Formula  Space group  System  Method  Result  measured
hexagonal WC  P-6m2  -  HSEsol  electronic density of states near the Fermi level (within about 0.4 eV) 0.100 states/eV per atom  -
platinum silicide Pt2Si3  P63/mmc, hexagonal  platinum-site rhenium, 25% Re  HSE03  electronic density of states near the Fermi level (within about 0.4 eV) 0.339 states/eV per atom  -
tantalum vanadium germanide Ta3V7Ge6  P-62m, hexagonal  germanium-site indium (next to 2 Ge, 2 Ta and 7 V), 1 in 12  vdW-DF2  electronic density of states near the Fermi level (within about 0.4 eV) 0.724 states/eV per atom  -
gupeiite (Fe3Si)  -  -  AM05  electronic density of states near the Fermi level (within about 0.4 eV) 0.883 states/eV per atom; DOS spin polarization near EF -0.57 %; maximum local spin moment 2.539 μ_B  ordered moment = 1.35 μB (DO3 ordered, for Fe, polarized neutron diffraction)
Ca2Nb2SnGe  Cmcm  -  vdW-DF2  electronic density of states near the Fermi level (within about 0.4 eV) 0.639 states/eV per atom  -
niobium bismuth sulfide Nb9Bi2S16  Cm, monoclinic  middle pair  rMS-RPBEl  electronic density of states near the Fermi level (within about 0.4 eV) 0.505 states/eV per atom  -
hafnium titanium chromium nitride Hf2TiCrN4  I-4m2, tetragonal  neutral vacant chromium site, 32-atom cell  HSE06  electronic density of states near the Fermi level (within about 0.4 eV) 0.208 states/eV per atom; DOS spin polarization near EF 0.90 %; maximum local spin moment 2.988 μ_B  -
hafnium zirconium nitride Hf3Zr5N8  P3m1, trigonal  zirconium-site tantalum (site 2 of 5), 6.67% Ta  r2SCAN  electronic density of states near the Fermi level (within about 0.4 eV) 0.258 states/eV per atom  -
intermetallic Ru2PtCuAl2  Cmmm, orthorhombic  neutral ruthenium-on-copper antisite, 24-atom cell  HISS  electronic density of states near the Fermi level (within about 0.4 eV) 0.333 states/eV per atom  -
strontium calcium gallium silicide SrCaGaSi  Amm2, orthorhombic  calcium-site scandium, 1 in 7  r2SCAN+SOC  electronic density of states near the Fermi level (within about 0.4 eV) 0.351 states/eV per atom  -
intermetallic MgZrPtAg  F-43m, cubic  zirconium-site hafnium, 1 in 8  PBEsol  electronic density of states near the Fermi level (within about 0.4 eV) 0.620 states/eV per atom  -
scandium palladium germanide ScPd6Ge2  P-62m, hexagonal  -  PBEsol  electronic density of states near the Fermi level (within about 0.4 eV) 0.335 states/eV per atom; shear modulus (VRH average) 45.58 GPa; modulus of elasticity (Hill average) 125.0 GPa; elastic constant C11 243.2 GPa; elastic constant C12 154.8 GPa; elastic constant C13 132.2 GPa  -